* ZrSnSe4 (space group Imm2): r²SCAN+rVV10 highest phonon frequency 304 cm-1, highest longitudinal phonon frequency at gamma 298 cm-1, mean phonon frequency 138 cm-1, Debye temperature of the mean phonon frequency 264 K, widest phonon gap 49 cm-1, zero point energy 25.6 meV/atom
* cinnabar (HgS) (space group P3221, No. 154): r²SCAN+rVV10 isochoric specific heat at 298 K 0.200 J/(g K)
* triclinic Ga2MnSe2S2 (space group P1, No. 1), at a temperature of 600 K: r2SCAN frequency below which heat is carried (50%) 40 cm-1, frequency below which heat is carried (90%) 71 cm-1
* hexagonal diamond Si (space group P63/mmc): r2SCAN rms displacement at 298 K (Si, c) 0.075 Å, rms displacement at 298 K (Si, perpendicular to c) 0.078 Å
* double perovskite TaInBa2O6, mobile electrons: r²SCAN + spin-orbit coupling Seebeck coefficient at 900 K (doping 1e+18 per cm³) -874 μV/K, Seebeck coefficient at 900 K (doping 1e+19 per cm³) -675 μV/K, Seebeck coefficient at 900 K (doping 1e+20 per cm³) -477 μV/K, Seebeck coefficient at 900 K (doping 1e+21 per cm³) -278 μV/K
* monoclinic ordered Hg0.5Zn0.5Se (space group Cm, No. 8), at a temperature of 300 K: r²SCAN+rVV10 frequency below which heat is carried in 100 nm grains (50%) 58 cm-1, frequency below which heat is carried in 100 nm grains (90%) 102 cm-1
* aluminogermanate sodalite Al3Li4Ge3O12I: r2SCAN static permittivity 5.4
* orthorhombic AlNi2O4 (space group Imma, No. 74): r²SCAN+U (remark: has imaginary modes) most imaginary phonon frequency -279 cm-1
* monoclinic NbNaS6 (space group Cc, No. 9): r2SCAN vibrational free energy (50 K) 43 meV/atom, vibrational free energy (100 K) 40 meV/atom, vibrational free energy (200 K) 24 meV/atom, vibrational free energy (298 K) -1 meV/atom, vibrational free energy (600 K) -117 meV/atom, vibrational free energy (1000 K) -331 meV/atom
* orthorhombic AlPS4 (space group I222, No. 23): r²SCAN+rVV10 volume 24.4 Å³ per atom [measured: AlPS4 (P222): volume = 23.99 Å³/atom (diffraction)]
* orthorhombic Ti2PdBa4O10 (space group Cmce, No. 64): r2SCAN rms displacement at 298 K (Ti, a) 0.065 Å, rms displacement at 298 K (Ti, b) 0.071 Å, rms displacement at 298 K (Ti, c) 0.067 Å, rms displacement at 298 K (O, a) 0.094 Å, rms displacement at 298 K (O, b) 0.093 Å, rms displacement at 298 K (O, c) 0.104 Å
* hexagonal SnCuLa3Se7 (space group P63, No. 173): r²SCAN+rVV10 and r²SCAN strongest infrared line 157 cm-1, strongest infrared line's intensity 942 km/mol, total infrared intensity 2884 km/mol, highest polar longitudinal frequency 269 cm-1
* monoclinic In3AsTeSe2 (space group Cm, No. 8): HSE06 + spin-orbit coupling undoped conductivity over relaxation time (600 K) 9.6e-05 ×10¹⁸ per Ω m s, undoped conductivity over relaxation time (900 K) 0.0063 ×10¹⁸ per Ω m s
* triclinic Mo5Cu4O17 (space group P-1, No. 2): r²SCAN + spin-orbit coupling (remark: The undoped crystal's own electrons and holes change the coefficient by 10 μV/K or more up to 10¹⁸ per cm³ at 600 K and up to 10²⁰ at 900 K, and the second set's often at heavier doping and lower temperature too. Those values, of which some even have their sign reversed, hang on the gap, and on giving electrons and holes the same relaxation time. r2SCAN usually makes a gap too narrow. HSE06 gives these bands a gap of 1.66 eV; The holes are so heavy that they may hop rather than move in bands, which the calculation assumes) undoped conductivity over relaxation time (best conducting, 600 K) 0.0014 ×10¹⁸ per Ω m s, undoped conductivity over relaxation time (best conducting, 900 K) 0.028 ×10¹⁸ per Ω m s, undoped conductivity over relaxation time (second, 600 K) 0.0012 ×10¹⁸ per Ω m s, undoped conductivity over relaxation time (second, 900 K) 0.023 ×10¹⁸ per Ω m s, undoped conductivity over relaxation time (third, 600 K) 0.00076 ×10¹⁸ per Ω m s, undoped conductivity over relaxation time (third, 900 K) 0.015 ×10¹⁸ per Ω m s
* hexagonal AuLa3SiSe7 (space group P63, No. 173): r²SCAN+rVV10 (remark: without LO-TO splitting) top optical phonon 440 cm⁻¹
* B-Nb2O5 (space group C2/c), Nb 3d core level, reference: niobium, in space group 229: r2SCAN binding energy from the valence band top 204.62 eV, binding energy shift 2.32 eV, initial state part of the shift 0.64 eV, screening part of the shift 1.67 eV
* tetragonal PtS (space group P42/m, No. 84), at a temperature of 300 K: r2SCAN lattice thermal conductivity 32 W/(m K), isotopically pure lattice thermal conductivity 35 W/(m K), lattice thermal conductivity in 100 nm grains 13 W/(m K), lattice thermal diffusivity 15 mm²/s, isochoric heat capacity 2.10 MJ/(m³ K), heat capacity weighted anharmonic linewidth percent of frequency 0.15
* BaSrZnP2 (space group Cmc21), at 600 K: r²SCAN+rVV10 cubic forces at classical thermal displacements percent of harmonic 26, four phonon percent of heat carrying phonons scattering 19, tunnelling percent of conductivity 22
* tetragonal PtCa2N2 (space group I4/mmm, No. 139): r2SCAN energy of formation -0.86 eV per atom
* tetragonal In5IrLa (space group P4/mmm, No. 123): r2SCAN thermal expansion at 300 K (a) 13.0 ppm/K, thermal expansion at 300 K (b) 13.0 ppm/K, thermal expansion at 300 K (c) 11.9 ppm/K
* Li4P2O7 (space group P-1), at 300 K: r2SCAN median free path (heat carriers) 57 nm, median speed (heat carriers) 3.5 km/s, median lifetime (heat carriers) 15 ps
* tetragonal VAlAsO6 (space group P42nm, No. 102): r²SCAN+U and HSE06 strongest infrared line 295 cm-1, strongest infrared line's intensity 3772 km/mol, total infrared intensity 11458 km/mol, highest polar longitudinal frequency 862 cm-1
* 4H-SnS2, at a temperature of 600 K: r²SCAN+rVV10 cubic forces at classical thermal displacements percent of harmonic 22, four phonon percent of heat carrying phonons scattering 8, tunnelling percent of conductivity 3
* rhombohedral ordered Sr0.5Ca0.5F2 (space group R-3m, No. 166), at a temperature of 300 K: r2SCAN lattice thermal conductivity (a) 5.2 W/(m K), lattice thermal conductivity (b) 5.2 W/(m K), lattice thermal conductivity (c) 5.1 W/(m K) [measured: Sr0.5Ca0.5F2 (alloy, Fm-3m): thermal conductivity = 3.38 W/(m K) (295 K)]
* MgGaON (space group Pca21): r2SCAN electron Frohlich coupling 0.774, electron polaron binding 69 meV, electron polaron mass 0.30 m_e, hole Frohlich coupling 2.52, hole polaron binding 228 meV, mean longitudinal polar phonon 88 meV
* Cd4Te3S (space group Pmm2): r2SCAN (remark: signs depend on the cell's orientation) second-harmonic coefficient (d32) -52.9 pm/V, second-harmonic coefficient (d31) 47.1 pm/V, second-harmonic coefficient (d33) -1.80 pm/V
* pyrite-type SiN2: r2SCAN Frohlich binding (hole) 117 meV, Frohlich binding (electron) 103 meV
* orthorhombic FeMnB3 (space group Cmcm, No. 63): r2SCAN rms displacement along one axis at 0 K (Mn) 0.038 Å, rms displacement along one axis at 0 K (Fe) 0.037 Å, rms displacement along one axis at 0 K (B) 0.053 Å
* orthorhombic AlF3 (space group Cmmm, No. 65): r2SCAN (remark: has imaginary modes) most imaginary phonon frequency -51 cm-1, highest phonon frequency 807 cm-1, highest longitudinal phonon frequency at gamma 807 cm-1
* monoclinic IrPr2LiO6 (space group P21/c, No. 14): r2SCAN (remark: 4f levels left out) energy above hull 0.0 meV/atom, density 7.85 g/cm³, net moment without 4f moments 0.00 μB per formula unit, formation energy with spin-orbit coupling -2.513 eV/atom
* zinc-blende ZnSe (space group F-43m, No. 216): r2SCAN powder d 19.7 pm/V, largest d with pump and harmonic polarised alike 26.9 pm/V, refractive index 2.531, Miller ratio 0.124 pm/V [measured: refractive index = 2.4 (infrared)]
* stannite-type SnMgCu2S4: r2SCAN highest mode slope 9.1 cm-1/GPa, highest mode Gruneisen parameter 1.76, least Gruneisen parameter of modes from 50 cm-1 -1.2, bulk modulus 71 GPa